* LuWO4 [P2/c], P = 10 GPa: r2SCAN calculated bandgap energy 0.00 eV
* ordered Cd0.2Zn0.8O [R3m]: MACE-MPA-0 (machine-learned potential) min. optical phonon freq. at Γ (imag. as negative) 41.94 cm^-1
* Cu3AsS4 [I-42m]: r2SCAN mean atomic volume 18.1 Å3/atom; vs lab value: Cu3AsS4 (Pmn21): volume = 18.37 Å³/atom (diffraction)
* Cu2ZnGeS3Te [Cm]: PBEsol min. optical phonon freq. at Γ (imag. as negative) 67.93 cm^-1
* Ca2NiPt3 [R-3m]: PBEsol mean atomic volume 17.3 Å3/atom
* Zr3Cu2 [I4/mmm]: r2SCAN mean atomic volume 18.5 Å3/atom
* YZrBi [P4/nmm]: SevenNet-0 (machine-learned potential) shear modulus (VRH average) 16.74 GPa, VRH Young's modulus 46.47 GPa, elastic stiffness coefficient c11 85.21 GPa, elastic stiffness coefficient c12 73.50 GPa, elastic stiffness coefficient c13 54.69 GPa, elastic stiffness coefficient c33 88.49 GPa
* Al5As3Se3 [Pmm2]: MS1 E_form -0.76 eV/atom